{"formula": "Ni2SiO4", "sg": "Fd-3m", "xc": "PBEsol", "lattice constant a [Å]": 8.015, "measured": "a = 8.043 Å (γ (spinel), 296 K, X-ray diffraction)"}
{"formula": "monoclinic In4(P2S6)3", "sg": "#14", "xc": "LAK", "lattice constant a [Å]": 7.021, "lattice constant b [Å]": 10.692, "lattice constant c [Å]": 18.567, "cell angle β [degrees]": 107.50}
{"formula": "SrGeO3", "sg": "Pm-3m", "xc": "vdW-DF-cx", "lattice constant a [Å]": 3.809}
{"formula": "TlSe-type thallium monosulfide", "xc": "r2SCAN", "lattice constant a [Å]": 7.876, "lattice constant c [Å]": 6.900, "measured": "a = 7.77, c = 6.79 Å (TlSe type, normal conditions)"}
{"formula": "tetragonal iridium dioxide", "sg": "#136", "xc": "vdW-DF3-opt2", "lattice constant a [Å]": 4.496, "lattice constant c [Å]": 3.175, "measured": "a = 4.49, c = 3.14 Å (rutile)"}
{"formula": "orthorhombic barium silver tin sulfide (BaAg2SnS4)", "sg": "#23", "xc": "rev-vdW-DF2", "lattice constant a [Å]": 6.852, "lattice constant b [Å]": 7.198, "lattice constant c [Å]": 8.099, "measured": "a = 6.885, b = 7.122, c = 8.136 Å (single crystal, single-crystal X-ray diffraction, on the paper's own axes)"}
{"formula": "filled skutterudite CeRu4P12", "xc": "PBE", "lattice constant a [Å]": 8.087, "measured": "a = 8.038 Å (filled skutterudite)"}
{"formula": "hexagonal platinum boride (Pt2B)", "sg": "#194", "xc": "optB88-vdW", "lattice constant a [Å]": 2.954, "lattice constant c [Å]": 10.411}